{"formula": "TaRuCo2", "sg": "P4/mmm", "xc": "SevenNet-0 (machine-learned potential)", "remark": "without LO-TO splitting", "highest zone-center phonon [cm⁻¹]": 198}
{"formula": "In4Sb3P", "sg": "P-43m", "case": "uniaxial strain ε = +1.5% along [110]", "xc": "DFT (LDA)", "remark": "without LO-TO splitting", "highest zone-center phonon [cm⁻¹]": 282}
{"formula": "Zn2AsBr", "sg": "R3m", "case": "+2.25% uniaxial strain along [11-20]", "xc": "DFT (LDA)", "remark": "without LO-TO splitting", "highest zone-center phonon [cm⁻¹]": 275}
{"formula": "WC-type vanadium nitride", "sg": "P-6m2", "case": "uniaxial strain ε = +3% along [1-100]", "xc": "SevenNet-l3i5 (machine-learned potential)", "remark": "without LO-TO splitting", "highest zone-center phonon [cm⁻¹]": 458}
{"formula": "SiGe", "sg": "R3m", "case": "+2.4% (0001) biaxial strain, out-of-plane dimension fixed", "experimental value": "Si0.5Ge0.5 (diamond-type random alloy, Fd-3m): highest zone-centre phonon 490 cm⁻¹ (film, 300 K, Raman scattering)", "xc": "PET-MAD-S 1.6 (machine-learned potential)", "remark": "without LO-TO splitting", "highest zone-center phonon [cm⁻¹]": 433}
{"formula": "Sr3Si2As4", "sg": "C2/c", "xc": "SevenNet-l3i5 (machine-learned potential)", "remark": "without LO-TO splitting", "highest zone-center phonon [cm⁻¹]": 394}
{"formula": "cobalt aluminide", "sg": "P213", "xc": "EAM (force field)", "remark": "without LO-TO splitting", "highest zone-center phonon [cm⁻¹]": 332}
{"formula": "epsilon-cobalt monosilicide", "case": "biaxially strained by -4.5% in the (001) plane", "experimental value": "unstrained CoSi (P213): highest zone-centre phonon 420 cm⁻¹ (single crystal, infrared reflectivity)", "xc": "GFN1-xTB (tight binding)", "remark": "without LO-TO splitting", "highest zone-center phonon [cm⁻¹]": 505}